We ran r2SCAN on Zn7S3Se4 (Imm2) (+0.5% biaxial strain in the (001) plane) and found that its volume per atom is 21.4 Å³/atom.
When Sc2Ni3Cu3 (No. 155) is calculated with r2SCAN, the volume per atom is 13.5 Å³/atom.
When Rb2MgCdF6 (No. 225) is calculated with r2SCAN, the volume per atom is 15.1 Å³/atom.
We ran r2SCAN on EuCo4P3 (No. 123) (+1% biaxial strain in the (001) plane) and found that its volume per atom is 13.8 Å³/atom.
We ran AM05 on HfZrTiSiO8 (I-4) and found that its volume per atom is 10.2 Å³/atom.
We ran PBEsol on Ba2BiTaO6 (C2/m) (-3% uniaxial strain along [010]) and found that its volume per atom is 15.3 Å³/atom.
We ran AM05 on gold diantimonide (No. 225) and found that its volume per atom is 25.9 Å³/atom. Experimentally, it has a volume of 24.57 Å³/atom (diffraction).
We ran HSE03 on Ca4Cu8SnGeAs6 (No. 121) and found that its volume per atom is 18.3 Å³/atom.
When CoCrCl6 (No. 148) is calculated with r2SCAN, the volume per atom is 20.2 Å³/atom.
When Mg2CuInS4 (No. 121) is calculated with PBE0, the volume per atom is 22.1 Å³/atom.
When La2TeS (No. 166) is calculated with vdW-DF3-opt1, the volume per atom is 28.7 Å³/atom.
We ran PET-OMat-S (machine-learned potential) on CaPdP (No. 26) and found that its volume per atom is 20.2 Å³/atom.
When CoPt3 (No. 12) (spins parallel) is calculated with r2SCAN, the volume per atom is 14.5 Å³/atom. When CoPt3 (Pm-3m) is measured, the volume is 14.06 Å³/atom (diffraction).
When V2Ru (No. 164) is calculated with SevenNet-l3i5 (machine-learned potential), the volume per atom is 13.5 Å³/atom.
We ran PET-OMat-S (machine-learned potential) on Sr3Ca3Sn10 (C2) and found that its volume per atom is 30.4 Å³/atom.
When VTi2Si3C6 (P3m1) (-2% uniaxial strain along [11-20]) is calculated with r2SCAN, the volume per atom is 11.3 Å³/atom.
We ran HSE06 on TiNi5 (Cmmm) (-0.75% biaxial strain in the (001) plane) and found that its volume per atom is 11.0 Å³/atom.
We ran PET-OMat-S (machine-learned potential) on LiFeS2 (No. 122) and found that its volume per atom is 18.6 Å³/atom.
When LaYFe2CGe2 (No. 8) is calculated with r2SCAN, the volume per atom is 17.2 Å³/atom.
We ran PBEsol on GaAlPAs (Pmm2) (-1% biaxial strain in the (001) plane) and found that its volume per atom is 21.3 Å³/atom.
When Ge13C (No. 44) is calculated with r2SCAN, the volume per atom is 21.1 Å³/atom.
We ran r2SCAN on GdSCl (P4/nmm) and found that its volume per atom is 21.5 Å³/atom.
We ran PET-OMat-S (machine-learned potential) on Sc5HfLi4 (No. 123) and found that its volume per atom is 21.6 Å³/atom.
When W2Mo2Ni (No. 1) is calculated with PBEsol (remark: doubtful: it relaxed to a cell whose proportions differ from the given one's by over 8%), the volume per atom is 14.7 Å³/atom.